{"compound": "(100) ordered Cs0.5Li0.5I surface", "space_group": "Immm, No. 71", "system": "t_film = 11.7 Å", "method": "r2SCAN meta-GGA", "calculated energy gap [eV]": 4.3}
{"compound": "(10-11) hexagonal diamond Si surface", "system": "d_slab = 10.3 Å, hydrogen termination", "method": "GLLB-SC", "calculated energy gap [eV]": 1.4, "expt.": "bulk Si (4-layer polytype, P63/mmc): band gap = 1.2 eV (optical transmission)"}
{"compound": "(110) Cd2ZnSSe2 surface", "space_group": "Cmc21, No. 36", "system": "t_film = 18.6 Å", "method": "HISS", "calculated energy gap [eV]": 2.1}
{"compound": "MnCuGa", "space_group": "P63/mmc, No. 194", "method": "r2SCAN meta-GGA", "calculated energy gap [eV]": 0.0}
{"compound": "Hf2AlB6", "system": "(10-10) slab, t_film ≈ 9 Å, surface ∥ parent {11-20}_hex", "method": "WC+SOC", "calculated energy gap [eV]": 0.0}
{"compound": "orthorhombic ZnSnN2", "space_group": "Pna21, No. 33", "method": "HSE12s", "calculated energy gap [eV]": 1.5}
{"compound": "Ta2Ru5As", "space_group": "Pbam", "method": "HSE06 hybrid DFT", "calculated energy gap [eV]": 0.0}
{"compound": "KCaAs", "space_group": "P4/nmm", "method": "HSE06 hybrid DFT", "calculated energy gap [eV]": 2.0}
{"compound": "TiRh8", "system": "(110) slab, ~11 Å thick ({100} of the parent cubic lattice)", "method": "HISS", "calculated energy gap [eV]": 0.0}
{"compound": "AsP3Te6", "space_group": "Cm", "method": "PBEsol+D3(BJ)", "calculated energy gap [eV]": 0.0}
{"compound": "Ca2AlF8", "system": "(100) film, about 13 Å thick (on the ordered crystal's own axes), with Mg for the outermost Ca", "method": "DFT (PBEsol)", "calculated energy gap [eV]": 0.0}
{"compound": "(10-10) IrCu3 surface", "space_group": "P63/mmc, No. 194", "system": "t_film = 13.4 Å", "method": "optB88-vdW", "calculated energy gap [eV]": 0.0}
{"compound": "(11-20) Hf3NbAl2C2 surface", "space_group": "P3m1, No. 156", "system": "t_film = 8.0 Å", "method": "DFT (PBEsol)", "calculated energy gap [eV]": 0.0}
{"compound": "(100) ordered ZnS0.8Te0.2 surface", "space_group": "I-4, No. 82", "system": "t_film = 17.4 Å", "method": "HSE06 hybrid DFT", "calculated energy gap [eV]": 2.5}
{"compound": "(110) ZrAg5 surface", "space_group": "C2/m, No. 12", "system": "t_film = 11.0 Å", "method": "SCAN+rVV10", "calculated energy gap [eV]": 0.0}
{"compound": "LaPdGe2Si", "system": "(100) slab, with a thickness of about 11 Å, orientation given in the ordered crystal's own axes", "method": "rev-vdW-DF2", "calculated energy gap [eV]": 0.0}
{"compound": "(11-20) MnFe2Ni surface", "space_group": "P3m1, No. 156", "system": "t_film = 7.3 Å", "method": "HSE12s", "calculated energy gap [eV]": 0.0}
{"compound": "ordered Zr0.5Ti0.5Zn2Al5", "space_group": "P-1, No. 2", "method": "HSE06 hybrid DFT", "calculated energy gap [eV]": 0.0}
{"compound": "PdAu3Al4", "space_group": "Cc, No. 9", "method": "DFT (PBEsol)", "calculated energy gap [eV]": 0.0}
{"compound": "(010) HfRuSi surface", "space_group": "Pnma, No. 62", "system": "t_film = 6.1 Å", "method": "HSEsol", "calculated energy gap [eV]": 0.0}
{"compound": "(100) Ni2SnSb surface", "space_group": "Pbcm, No. 57", "system": "t_film = 7.9 Å", "method": "DFT-LDA", "calculated energy gap [eV]": 0.0}
{"compound": "ordered In0.5Ga0.5P", "space_group": "Cmmm, No. 65", "method": "BEEF-vdW", "calculated energy gap [eV]": 0.9, "expt.": "In0.5Ga0.5P (phase not stated): band gap = 1.83 eV (p-type)"}
{"compound": "(100) In5GaSb6 surface", "space_group": "C2, No. 5", "system": "t_film = 6.8 Å", "method": "HSE06 hybrid DFT", "calculated energy gap [eV]": 0.8}
{"compound": "K2Li2HfSe4", "space_group": "C2/m", "method": "N12-SX", "calculated energy gap [eV]": 2.0}
{"compound": "ordered PtSe0.5STe0.5", "space_group": "P1, No. 1", "method": "rVV10", "calculated energy gap [eV]": 0.0}
{"compound": "(10-10) RuZn2Si surface", "space_group": "P63/mmc, No. 194", "system": "t_film = 3.4 Å", "method": "DFT (PBEsol)", "calculated energy gap [eV]": 0.0}
{"compound": "Ti2ZnGe3", "system": "(110) slab, thickness: approx. 8 Å, indexing: ordered cell, substitution: Zr for outermost Ti", "method": "HSE06 hybrid DFT", "calculated energy gap [eV]": 0.0}
{"compound": "(11-20) PtPd surface", "space_group": "P-6m2, No. 187", "system": "t_film = 4.1 Å", "method": "HSE06 hybrid DFT", "calculated energy gap [eV]": 0.0}
{"compound": "(010) HgGeSe surface", "space_group": "P21/m, No. 11", "system": "t_film = 5.9 Å", "method": "DFT (PBEsol)", "calculated energy gap [eV]": 0.9}
{"compound": "(11-20) SrAu3 surface", "space_group": "R-3m, No. 166", "system": "t_film = 11.7 Å", "method": "HISS", "calculated energy gap [eV]": 0.0}
{"compound": "(100) Cd2ZnSeTe2 surface", "space_group": "I-4m2, No. 119", "system": "t_film = 8.8 Å", "method": "HSE06 hybrid DFT", "calculated energy gap [eV]": 2.1}
{"compound": "Ba6GaSb2", "space_group": "P-62m, No. 189", "method": "HSE06 hybrid DFT", "calculated energy gap [eV]": 0.0}